DFT results

Crystal & Space group & System & measured & Method & Remark & Result \\
\hline
C$_{18}$H$_{10}$Cl$_2$O$_2$S$_2$ & P-1 & - & optical gap 2.08 eV (295 K, optical spectroscopy) & HISS & - & theoretical energy gap 2.27 eV \\
InGa$_4$N$_5$ & Cm & - & In0.20Ga0.80N (alloy, P63mc): band gap 2.4 eV (film, 298 K, n-type, corrected for Fermi energy using interpolated electron mass, resonant Raman scattering) & PBEsol & - & theoretical energy gap 1.02 eV \\
nitrogen (N) & C2/m & - & - & r2SCAN+D3(BJ) & doubtful & m$_h$* (harmonic average over directions) 5.704 m_e \\
ZrAgPb & I4/mmm & - & - & MACE-MPA-0 (machine-learned potential) & - & ΔH$_f$ -0.05 eV per atom \\
Sr$_2$InBi$_5$ & I4/mmm & - & - & vdW-DF2 & - & ΔH$_f$ -0.43 eV per atom \\
KYbSe2 & P63/mmc & - & - & PET-OMat-S (machine-learned potential) & - & ΔH$_f$ -1.74 eV per atom \\
Cs2K3AuO2Te & P-4m2 & - & - & PBEsol & doubtful & electron effective mass m* 0.56 m_e \\
CsGaTe$_2$ & Ama2 & - & - & PBEsol & - & electron effective mass m* 0.66 m_e \\
In$_3$AlGa$_2$P$_3$Sb$_3$ & P31m & P31m-ordered, unlike-pair fraction 33% & - & HSE06 & - & energy per atom referenced to the P31m-ordered phase with 67% unlike pairs -0.239 meV per atom \\
Ag$_4$Al$_5$ & P-1 & - & - & EAM (force field) & - & shear modulus (VRH average) 29.34 GPa; Young's modulus (Voigt–Reuss–Hill average) 80.52 GPa; Poisson's ratio (Voigt–Reuss–Hill average) 0.372; aggregate compressional wave velocity V$_P$ 4.799 km/s; polycrystalline transverse sound velocity 2.165 km/s; Debye temperature from elastic wave velocities 284.4 K \\
HgZn$_7$S$_6$Se$_2$ & P3m1 & - & - & Stillinger-Weber (force field) & without LO-TO splitting & highest phonon wavenumber at q = 0 (without LO–TO splitting) 462 cm^-1 \\
CuMgAlSe$_3$ & Cm & - & - & HSE06 & - & ΔH$_f$ -1.00 eV per atom \\
ZnGa$_2$SnN$_4$ & Pm & - & - & PBEsol & - & ΔH$_f$ -0.27 eV per atom \\
delafossite LaCuO$_2$ & - & under biaxial strain of +3% in the (11-20) plane & - & MS1 & - & theoretical energy gap 2.83 eV \\
carbon disulfide (CS$_2$) & Pa-3 & - & - & r2SCAN+rVV10 & - & m$_h$* (harmonic average over directions) 1.602 m_e; shear modulus (VRH average) 3.54 GPa; Young's modulus (Voigt–Reuss–Hill average) 9.17 GPa; C$_{11}$ 10.89 GPa; C$_{12}$ 5.73 GPa \\
NbFeAs & P-62m & - & - & LDA & not the ground state & near-Fermi-level density of states (DOS, window half-width ≈ 0.2 eV) 0.908 states/eV per atom; spin polarization near E$_F$ 18.43 %; shear modulus (VRH average) 97.67 GPa; Young's modulus (Voigt–Reuss–Hill average) 258.5 GPa; C$_{11}$ 368.6 GPa; C$_{12}$ 160.4 GPa \\
Ba6MgPbO2 & Fm-3m & +2% biaxial strain in the (001) plane & - & r2SCAN & - & near-Fermi-level density of states (DOS, window half-width ≈ 0.2 eV) 0.868 states/eV per atom; elastic strain energy 3.794 meV per atom; average in-plane stress (tensile positive) 0.874 GPa \\
CsNa$_2$TaSe$_3$S & Cm & - & - & HSE06 & - & theoretical energy gap 2.97 eV \\
KOsOCl$_4$ & C2/m & uniaxial [010] strain of +1.6%, laterally clamped & - & r2SCAN+D3(BJ) & - & avg. NN distance r$_{NN}$ 2.326 Å; shortest bond length from O to its first coordination sphere 1.883 Å; maximum first-shell bond length around oxygen 1.883 Å \\
Mn$_3$SO$_8$ & P2 & - & - & r2SCAN & not the ground state & cell volume per atom 9.2 Å³/atom \\
Na2ZnSiTe4 & I-4 & - & - & PBEsol & - & electron effective mass m* 1.42 m_e \\
Li$_2$HgBr$_4$ & Aem2 & - & - & r2SCAN+SOC & - & ΔE vs. I-42m order 16.73 meV per atom \\
KBaP & F-43m & under biaxial strain of -1.2% in the (110) plane & - & r2SCAN & - & theoretical energy gap 1.49 eV \\
La$_3$Pd$_2$Ge$_4$ & C2/m & - & - & MVS & - & near-Fermi-level density of states (DOS, window half-width ≈ 0.2 eV) 0.458 states/eV per atom \\